Calculated properties

Calculations on monoclinic In2GeHfO7 (Cm, No. 8) (biaxially strained by -1.5% in the (001) plane) with GGA-PBEsol yield a lattice constant a of 6.580 Å, a lattice constant b of 8.775 Å, a lattice constant c of 5.351 Å, a density of 6.474 g/cm³, a mean distance to the nearest neighbour of 1.884 Å and a shortest distance from Ge to its first shell of neighbours of 1.722 Å.
With r²SCAN, we obtain for fcc Ir (Fm-3m) (at 12 GPa) a lattice constant a of 3.815 Å, a density of 23.00 g/cm³, a mean distance to the nearest neighbour of 2.697 Å, a shortest distance from Ir to its first shell of neighbours of 2.697 Å, a longest distance from Ir to its first shell of neighbours of 2.697 Å and a change in volume of -2.898 %. When Ir (fcc, Fm-3m) at ambient pressure is measured, a = 3.831 Å (293 K) and the density is 22.5 g/cm³ (293 K).
Calculations on hexagonal CrLaP3 (P6_3/mmc, No. 194) with GGA-PBE yield a lattice constant a of 5.966 Å and a lattice constant c of 5.736 Å.
With GGA-PBE, we obtain for monoclinic ordered Hf0.25Zr0.25Ti0.5O2 (Pm, No. 6) (uniaxial [001] strain of -1%) a lattice constant a of 6.278 Å, a lattice constant b of 3.911 Å, a lattice constant c of 9.287 Å, a density of 3.594 g/cm³, a mean distance to the nearest neighbour of 1.897 Å and a shortest distance from Hf to its first shell of neighbours of 1.934 Å.
Calculations on tetragonal PbSiGe2 (P-4m2, No. 115) (biaxially strained by -0.5% in the (001) plane) with r²SCAN yield a lattice constant a of 4.134 Å, a lattice constant c of 6.043 Å, a density of 6.119 g/cm³, a mean distance to the nearest neighbour of 2.508 Å, a shortest distance from Ge to its first shell of neighbours of 2.451 Å and a longest distance from Ge to its first shell of neighbours of 2.679 Å.
With r²SCAN, we obtain for cubic CrPbO3 (Pm-3m, No. 221) (remark: not the ground state) a lattice constant a of 3.855 Å, a density of 8.903 g/cm³ and a mean distance to the nearest neighbour of 2.087 Å. When it is measured, a = 4 Å (cubic perovskite, x-ray powder diffraction).
With PBE+U, we obtain for orthorhombic CrInCa2O5 (Ima2, No. 46) a lattice constant a of 15.06 Å, a lattice constant b of 5.842 Å and a lattice constant c of 5.915 Å.
Calculations on tetragonal Ni2CoSi6 (I4/mmm, No. 139) with GGA-PBE yield a lattice constant a of 3.824 Å, a lattice constant c of 16.13 Å, a density of 4.855 g/cm³ and a mean distance to the nearest neighbour of 2.324 Å.
With GGA-PBE, we obtain for tetragonal Al2Os (I4/mmm, No. 139) a lattice constant a of 3.184 Å, a lattice constant c of 8.335 Å, a density of 9.599 g/cm³, a mean distance to the nearest neighbour of 2.625 Å, a shortest distance from Os to its first shell of neighbours of 2.625 Å and a longest distance from Os to its first shell of neighbours of 3.184 Å. In experiments on it, a = 3.162, c = 8.302 Å.
With GGA-PBEsol, we obtain for tetragonal Cu3Co3FeMo (P-4m2, No. 115) a lattice constant a of 3.541 Å, a lattice constant c of 7.211 Å, a density of 9.535 g/cm³ and a mean distance to the nearest neighbour of 2.495 Å.
Calculations on CuAl2-type Ta2Ni (I4/mcm) with GGA-PBE yield a lattice constant a of 6.231 Å, a lattice constant c of 4.863 Å, a density of 14.79 g/cm³ and a mean distance to the nearest neighbour of 2.572 Å. Measurements on it find a = 6.197, c = 4.86 Å (diffraction).
Calculations on tetragonal ordered Sc0.5In0.5N (P4/mmm, No. 123) with LDA yield a lattice constant a of 3.194 Å, a lattice constant c of 4.569 Å, a density of 6.691 g/cm³ and a mean distance to the nearest neighbour of 2.258 Å.